Compound & Space group & System & Theory & Remark & Magnetic moment per atom [μB per atom] & measured \\
\hline
orthorhombic Cr-Co-Ir compound Cr2Co3Ir3 & Fmmm & - & HSE & doubtful: the cell isn't fully relaxed & 1.5 & - \\
trigonal Ru-Ag-Cu compound RuAg2Cu3 & P3m1 & - & WC & - & 0.1 & - \\
MgMnCoPt & F-43m & - & r²SCAN & - & 1.3 & - \\
monoclinic CsCrSb2S7 & C2 & two-up, one-down spin sequence & SCAN0 & - & 0.1 & - \\
rhombohedral Ag2MoBr6 (silver molybdenum bromide) & R-3 & uniaxially strained by +1% along [11-20] & HSEsol & - & 0.2 & - \\
rhombohedral Na2Mn3Cl8 (sodium manganese chloride) & R-3m & 120° spin structure & HSE & - & 0.0 & - \\
FePtNi2Si5 & Imm2 & - & LDA & - & 0.0 & - \\
orthorhombic Co-Pt-Fe compound Co4PtFe & Pmm2 & - & BEEF-vdW & - & 1.7 & - \\
rhombohedral V2Se3 (vanadium selenide) & R-3 & - & LDA & - & 0.2 & - \\
orthorhombic manganese ditelluride & Pnnm & - & LDA & - & 0.0 & - \\
cubic V-Pt compound VPt3 & Pm-3m & (001)-plane biaxial strain: +3%, cell clamped out of plane & r²SCAN & - & 0.4 & unstrained VPt3 (Pm-3m): saturation moment per atom = 0.025 μB (4.2 K, high-field magnetization to 150 kOe) \\
orthorhombic LiCoCl3 (lithium cobalt chloride) & Cmc2_1 & collinear AFM, moments changing sign from one (001) plane to the next & HSE06+D3(BJ) & - & 0.0 & - \\
orthorhombic Mn-Fe-Pt-Ni compound MnFe3PtNi & Pmm2 & at 2.5 GPa & SOGGA & doubtful & 0.9 & - \\
cubic Ti-Cu compound TiCu3 & Pm-3m & - & optB88-vdW & - & 0.3 & - \\
MgVF6 & C2/m & +2% biaxial strain in the (100) plane & HSE & - & 0.1 & - \\
elpasolite Cs2NaSmCl6 & - & - & WC & - & 0.5 & - \\
orthorhombic Fe-Rh-Ni compound FeRhNi4 & Amm2 & - & SCAN & - & 1.1 & - \\
tetragonal Ru-Co-Pt-Cu compound Ru2CoPt4Cu & P4/mmm & - & HISS & - & 1.2 & - \\
trigonal KMnBiCl6 (potassium manganese bismuth chloride) & P312 & - & r²SCAN & - & 0.6 & - \\
V2Pt3S5Se5 & P3m1 & - & rev-vdW-DF2 & - & 0.2 & - \\
rhombohedral BiIn2FeO6 (bismuth indium iron oxide) & R3 & - & TASK & not the ground state & 0.5 & - \\
hexagonal Sm-Ag-Pb compound SmAgPb & P6_3mc & - & r²SCAN & - & 1.9 & - \\
Pb3HfMn2O9 & P-3m1 & - & SCAN0 & - & 0.0 & - \\
trigonal Fe-Ni compound Fe7Ni2 & P-3m1 & biaxially strained by +3.6% in the (0001) plane & rVV10 & - & 2.2 & - \\